With LDA, we obtain for Sr2ScRuO6 in Fm-3m (remark: not the ground state; doubtful) a formation energy from the elements of -2.89 eV/atom. With HSE, we obtain for the Sc-Cd-Ni compound ScCdNi$_{4}$ in F$\bar{4}$3m (uniaxial [001] strain of +2%, laterally clamped) a calculated band gap of 0.00 eV. With r²SCAN, we obtain for HfTaTi$_{2}$N$_{2}$ (hafnium tantalum titanium nitride) in Pm an electron-phonon resistivity at 300 K of 46.4 micro-ohm cm. With HSE, we obtain for Ba3Ti2S7 in I4/mmm (at 1 GPa) an average volume per atom of 23.6 Å^3/atom. With PET-OMAD-S (machine-learned potential), we obtain for W5TiAl2 in P-4m2 (remark: without LO-TO splitting) a highest-frequency Γ mode without LO–TO splitting of 344 cm^-1. Calculations on epsilon-Ti2N in P42/mnm with GGA-PBEsol yield an average volume per atom of 12.0 Å^3/atom. As measured, Ti2N (P42/mnm) has a volume of 12.37 Å³/atom (diffraction). Calculations on SnAs3 in Pmm2 with r²SCAN yield a formation energy from the elements of 0.02 eV/atom. Calculations on the Mo-W compound Mo$_{4}$W$_{5}$ in P$\bar{3}$m1 with PET-OMat-S (machine-learned potential) yield a formation energy from the elements of -0.01 eV/atom.